First-principles data

(110)-oriented cubic IrCo<sub>2</sub>Ga surface (F-43m), 8.2 Å thick film / HSE06 (remark: doubtful: it includes the strain energy of another functional's geometry) / surface energy per unit area 1.44 J m⁻²
orthorhombic MgLa<sub>2</sub>Zn<sub>4</sub>In<sub>3</sub> (C222), point defect Pb<sub>In</sub> (4-fold site), on 1 of 9 sublattice sites / SG4 (remark: doubtful: it includes the strain energy of another functional's geometry) / substitution energy E<sub>sub</sub> 0.19 eV
orthorhombic Ag<sub>3</sub>Zn<sub>6</sub>GaB<sub>2</sub>O<sub>12</sub> (I222) / r2SCAN / CBM effective mass 0.26 m₀
(0001)-oriented trigonal RhCu<sub>2</sub> surface (P-3m1), 18.8 Å thick film / SevenNet-l3i5 (machine-learned potential) / surface energy per unit area 1.28 J m⁻²
tetragonal SnGe<sub>2</sub>SiSe<sub>8</sub> (P-4) / r2SCAN / unit cell dimension a 5.971 Å / lattice constant c 9.719 Å
orthorhombic Au<sub>4</sub>Al (Cmmm) / r2SCAN / unit cell dimension a 4.311 Å / cell length b 9.797 Å / lattice constant c 4.284 Å / ρ 14.96 g cm⁻³ / mean nearest-neighbor separation 2.587 Å / smallest interatomic separation 2.581 Å [measured: Au4Al (cubic): density 16.38 g/cm³ (X-ray density from lattice constant)]
monoclinic Mg<sub>2</sub>Cd<sub>2</sub>Se<sub>3</sub>Te (Cm) / HSE06 / calculated largest energy gap near the Fermi level 1.930 eV / calculated E<sub>LUMO</sub> − E<sub>HOMO</sub> 1.930 eV
MgHf2In3 (Cmmm), (100) surface, 6.2 Å film / PET-OMAD-S (machine-learned potential) / surface energy per unit area 1.40 J m⁻²
(110)-oriented tetragonal AgCu<sub>9</sub> surface (P4/mmm), 5.5 Å thick film / r2SCAN / surface energy per unit area 1.56 J m⁻²
(11-20)-oriented trigonal SrMg<sub>2</sub>As<sub>2</sub> surface (P-3m1), 8.8 Å thick film / HSE06 / EA 2.76 eV
(001)-oriented tetragonal MnCo<sub>4</sub>Ge<sub>6</sub> surface (I-42m), 4.3 Å thick film / PBEsol / calculated bandgap energy 0.00 eV
monoclinic Mg<sub>4</sub>FePt<sub>5</sub>Pd<sub>4</sub> (Cc), widely separated impurity pair / r2SCAN / shortest Fe–Fe distance 4.690 Å
tetragonal Hg<sub>2</sub>SeTe (P-4m2), point defect Br<sub>Se</sub>, on 1 of 8 sublattice sites / PBEsol+D3(BJ) / calculated E<sub>LUMO</sub> − E<sub>HOMO</sub> 0.000 eV
cubic Co<sub>4</sub>B<sub>6</sub>O<sub>13</sub> (I-43m) / r2SCAN (remark: not the ground state) / unit cell dimension a 7.467 Å [measured: a = 7.482 Å (diffraction)]
(11-20)-oriented rhombohedral BaLa<sub>2</sub>Pt surface (R-3m), 10.6 Å thick film / optB88-vdW / DOS near E<sub>F</sub> (about ±0.2 eV) 1.402 states/eV per atom
monoclinic TaWMo<sub>3</sub>S<sub>10</sub> (Cm), 2D form, 1-layer / r2SCAN / DOS near E<sub>F</sub> (about ±0.2 eV) 0.229 states/eV per atom